- Ti8Mo2NiPt (I4/mmm): HSE03 theoretical E_g 0.00 eV
- Fe2AlSi2 (P-3m1): optB86b-vdW formation energy from the elements -0.34 eV/atom
- Gd2O3 (R-3c): DFT-PBEsol maximum phonon frequency at Γ (simulation cell) 558.2 cm-1, highest spin magnetic moment among all atomic sites 6.849 μ_B
- CaAuCu4 (F-43m): DFT-PBEsol theoretical E_g 0.00 eV
- AgAlS2 (P3m1): DFT-HSE06 theoretical E_g 2.84 eV; vs measured: AgAlS2 (I-42d): band gap 3.19 eV (single crystal, 300 K, thermoreflectance)
- Ca4TaNbN6 (C2): HISS theoretical E_g 2.71 eV
- LiCuZn2 (P63/mmc): DFT-r2SCAN theoretical density 5.767 g cm⁻³, nearest-neighbor distance averaged over all atoms 2.514 angstrom, lattice parameter a 4.146 angstrom, c-axis lattice parameter 7.784 angstrom, average nearest-neighbor distance at the 8-coordinate Li site 2.690 angstrom
- K3H2F (Immm), P = 1.5 GPa: MACE-MPA-0 (machine-learned potential) (remark: without LO-TO splitting) highest phonon wavenumber at q = 0 (without LO–TO splitting) 746 cm-1